Calculated properties

compound, space group, case, functional, remark, result, observed
Rh2Co3, I4/mmm, -, PET-OMat-S (machine-learned potential), -, V/N 12 Å^3/atom, -
SbAu3, Pmmn, -, GGA-PBEsol, -, lowest zone-center optical phonon frequency (negative if imaginary) 14.90 cm⁻¹, -
orthorhombic Nb2VCN2, "Amm2, #38", -, r²SCAN, -, calculated band gap Eg 0.0 eV, -
tetragonal V7W, "I4/mmm, #139", -, PET-OMat-S (machine-learned potential), -, Hill-averaged shear modulus GH 23.48 GPa; Hill-averaged Young's modulus 67.49 GPa; elastic constant C11 209.8 GPa; elastic constant C12 183.1 GPa; elastic constant C13 144.3 GPa; elastic constant C33 252.1 GPa, -
Ba2RhTaO6, Fm-3m, -, LDA, doubtful, ε∞ (isotropic average) 6.734; orientationally averaged refractive index in the long-wavelength limit 2.595, -
hexagonal ZrZnIn, "P63/mmc, #194", -, r²SCAN, -, DOS within ~0.2 eV of EF 0.816 states/eV per atom; direction-averaged Drude plasma frequency 3.620 eV; Drude ħω_p (c-axis component) 4.162 eV; (ρλ)_avg over directions 14.52 10⁻¹⁶ Ω m²; resistivity–mean free path product in the basal plane 16.86 10⁻¹⁶ Ω m²; ρλ along the c-axis 11.37 10⁻¹⁶ Ω m², -
TiCo2P2, P-3m1, -, r²SCAN, -, DOS within ~0.2 eV of EF 0.667 states/eV per atom; direction-averaged Drude plasma frequency 3.941 eV; intraband plasma energy for polarisation parallel to the basal plane 3.819 eV; Drude ħω_p (c-axis component) 4.174 eV; (ρλ)_avg over directions 11.76 10⁻¹⁶ Ω m²; resistivity–mean free path product in the basal plane 12.00 10⁻¹⁶ Ω m², -
monoclinic ordered SnTe0.75S0.5Se0.75, "Cm, #8", -, rVV10, -, mean nearest-neighbour (NN) distance of sulfur for a coordination number of 3 2.692 angstrom; mean nearest-neighbour (NN) distance of tellurium for a coordination number of 3 2.984 angstrom, -
Ca2NBr, R3m, -, PET-OMat-S (machine-learned potential), -, Hill-averaged shear modulus GH 29.13 GPa; Hill-averaged Young's modulus 73.91 GPa; elastic constant C11 113.8 GPa; elastic constant C12 34.26 GPa; elastic constant C13 18.84 GPa; elastic constant C33 109.4 GPa, -
tetragonal NbCu3, "I4/mmm, #139", -, GGA-PBEsol, -, V/N 13 Å^3/atom, -
monoclinic K2GaBiO4, "P2/m, #10", -, vdW-DF3-opt2, -, lowest zone-center optical phonon frequency (negative if imaginary) -73.21 cm⁻¹, -
LaRu2GeP, I4mm, -1% biaxial strain in the (001) plane, vdW-DF-C09, -, V/N 17 Å^3/atom, -
cubic Cs2LiIrCl6, "Fm-3m, #225", -, LDA, -, hole eff. mass (directional harmonic avg.) 2.287 mₑ, -
hexagonal Ta2P3, "P-6m2, #187", on the lattice of Mo2P3, r²SCAN, without LO-TO splitting, highest-frequency Γ mode without LO–TO splitting 644 cm⁻¹, -
half-Heusler MgPtSn, -, -, LDA, -, incompressibility 100 GPa, -
orthorhombic Ca2SnO4, "Pbam, #55", -3% biaxial strain in the (001) plane, r²SCAN, -, V/N 12 Å^3/atom, unstrained Ca2SnO4 (Pbam): volume = 13.02 Å³/atom (diffraction)
trigonal GaAl5, "P-3m1, #164", -, vdW-DF3-opt2, -, ΔHf 0.0 eV/atom, -
CrMo2Rh6Pt3, C2/m, -, SevenNet-0 (machine-learned potential), -, ΔHf -0.3 eV/atom, -
tetragonal Ti3RuAl2, "P4/mmm, #123", -, MACE-MPA-0 (machine-learned potential), -, incompressibility 117 GPa, -
LiMgPdSn-type MnFeCoSi, -, -, MACE-MPA-0 (machine-learned potential), -, ΔHf -0.4 eV/atom, -
orthorhombic CoPtGeSi, "Pmc21, #26", -, MACE-MPA-0 (machine-learned potential), -, ΔHf -0.5 eV/atom, -
tetragonal ordered Hf0.5Zr0.5Cu, "P4mm, #99", -, r²SCAN, -, ΔHf -0.1 eV/atom, -
tetragonal Sr2OPo, "P4/nmm, #129", +1.5% shear strain between [001] and [110], HSE, -, calculated band gap Eg 2.6 eV, -
orthorhombic Zr6Ta3Ir2Rh, "Cmmm, #65", +2.25% biaxial strain in the (100) plane, PET-OMAD-S (machine-learned potential), -, lowest zone-center optical phonon frequency (negative if imaginary) 46.08 cm⁻¹, -
cubic ZrNbV4, "F-43m, #216", -, r²SCAN+SOC, -, DOS within ~0.2 eV of EF 1.810 states/eV per atom, -
cubic WFeCoSi, "F-43m, #216", -, RPA@PBEsol, doubtful: it includes the strain energy of another functional's geometry, ΔHf 0.0 eV/atom, -
monoclinic Sc6N3SO2, "C2/m, #12", -, r²SCAN, -, ΔHf -2.5 eV/atom, -
rhombohedral GaAl6P6As, "R3m, #160", -, GGA-PBEsol, -, ΔHf -0.5 eV/atom, -
anti-CdI2-type Ti2O, -, +2% uniaxial strain along [1-100], LDA, -, lowest zone-center optical phonon frequency (negative if imaginary) 153.8 cm⁻¹, -
L21 TaRu2Al, -, -, GGA-PBEsol, -, V/N 14 Å^3/atom, -
triclinic MnWO4, "P-1, #2", -, r²SCAN, not the ground state, lowest zone-center optical phonon frequency (negative if imaginary) 88.85 cm⁻¹, -
tetragonal Hf2GeN4, "I-42d, #122", -, r²SCAN, -, hole eff. mass (directional harmonic avg.) 0.863 mₑ; highest zone-center phonon frequency of the computed cell 795.3 cm⁻¹, -